{"compound": "HgNaSbSe₄", "space_group": "I4̄", "system": "at the lattice parameters of NaHgSbS₄", "method": "HSE12s", "calculated energy band gap [eV]": 2.06}
{"compound": "PbRh₄Y₄Si₃", "space_group": "I4mm", "method": "r²SCAN+SOC", "density of states within about 0.4 eV of the Fermi energy [states/eV per atom]": 0.652}
{"compound": "oxide argyrodite Li₆PO₅Br", "method": "SevenNet-0+D3(BJ) (machine-learned potential)", "formation enthalpy [eV per atom]": -2.28}
{"compound": "Au₂LaSrP₂", "space_group": "P3̄m1", "method": "DFT-r2SCAN", "cell volume per atom [Å³ per atom]": 22.8}
{"compound": "ScNaTe2", "space_group": "P-3m1", "method": "DFT-PBEsol", "calculated energy band gap [eV]": 0.52, "measured": "ScNaTe2 (R-3m): band gap 1.2 eV (powder, optical absorption)"}
{"compound": "BiSbTe3", "space_group": "P2/m", "method": "r²SCAN+D3(BJ)", "average nearest-neighbor distance around Sb (CN = 6) [Å]": 3.095, "average nearest-neighbor distance around Bi (CN = 6) [Å]": 3.142}
{"compound": "Mg₃BN₃", "space_group": "P6₃/mmc", "system": "-0.5% (112̄0) biaxial strain", "method": "vdW-DF2", "strain energy per atom [meV per atom]": 0.426, "average in-plane normal stress (+ tensile, − compressive) [GPa]": -0.963}
{"compound": "ordered AuBS₀.₅TeSe₀.₅", "space_group": "C2", "method": "DFT-PBEsol", "remark": "without LO-TO splitting", "highest Γ-point phonon frequency [cm⁻¹]": 605}
{"compound": "LuAsTe", "space_group": "P4/nmm", "method": "DFT-PBEsol", "C33 [GPa]": 115.3, "C44 [GPa]": 33.17, "Poisson's ratio (Hill)": 0.270, "longitudinal acoustic velocity (polycrystalline average) [km/s]": 3.795, "transverse wave speed cT in a polycrystalline solid [km/s]": 2.130, "θD from elastic constants [K]": 248.3}
{"compound": "Au₇PdCu", "space_group": "P312", "method": "DFT-HSE06", "formation enthalpy [eV per atom]": -0.06}
{"compound": "ScAlN2", "space_group": "P-4m2", "method": "DFT-HSE06", "calculated energy band gap [eV]": 3.32}
{"compound": "HfZrTiTe6", "space_group": "P3m1", "method": "optPBE-vdW", "formation enthalpy [eV per atom]": -0.82}
{"compound": "IrRuSrO₆", "space_group": "P312", "method": "DFT-r2SCAN", "remark": "doubtful", "formation enthalpy [eV per atom]": -1.53}
{"compound": "PbSr₃Se₄", "space_group": "P4/mmm", "system": "-0.5% (001) biaxial strain", "method": "DFT-PBEsol", "cell volume per atom [Å³ per atom]": 29.2}
{"compound": "Ta3S2", "space_group": "I4/mmm", "method": "rVV10", "bulk modulus [GPa]": 79}
{"compound": "Ca₃Sr₅N₄Se", "space_group": "Cm", "method": "DFT-PBEsol", "remark": "doubtful: the gap is so narrow that the bands may be inverted", "me* [m_0]": 1.16}
{"compound": "pyrite-type GeN₂", "space_group": "Pa3̄", "system": "at p = 20 GPa", "method": "DFT (LDA)", "calculated direct band gap [eV]": 3.730}
{"compound": "TaHf₂CN₂", "space_group": "I4mm", "system": "at the lattice parameters of Hf₂ZrCN₂", "method": "DFT-PBEsol", "product of resistivity and electron mean free path along the c direction [10⁻¹⁶ Ω m²]": 24.91}
{"compound": "Si2CGe", "space_group": "I-42d", "system": "-0.75% biaxial strain in the (001) plane", "method": "GFN1-xTB (tight binding)", "calculated energy band gap [eV]": 0.80}
{"compound": "Sc2S", "space_group": "P4/nmm", "system": "+0.75% biaxial strain in the (100) plane", "method": "DFT-HSE06", "remark": "without LO-TO splitting", "highest Γ-point phonon frequency [cm⁻¹]": 346}
{"compound": "ZnNiGe", "space_group": "Pmmm", "method": "DFT-HSE06", "lowest ω_opt(Γ) (< 0 if imaginary) [cm⁻¹]": 78.62}
{"compound": "YAgCuIn", "space_group": "F-43m", "method": "PET-MAD-S 1.6 (machine-learned potential)", "longitudinal acoustic velocity (polycrystalline average) [km/s]": 3.729, "transverse wave speed cT in a polycrystalline solid [km/s]": 1.778, "θD from elastic constants [K]": 220.6}
{"compound": "rock-salt KCl", "space_group": "Fm3̄m", "system": "at the lattice parameters of TlCl", "method": "GW (G0W0@PBE)", "calculated direct band gap [eV]": 8.110, "measured": "unstrained KCl (rock-salt, Fm-3m): band gap 8.5 eV (approximate)"}
{"compound": "Ga₂InCd₃P₃Se₃", "space_group": "Cm", "method": "DFT-r2SCAN", "formation enthalpy [eV per atom]": -0.56}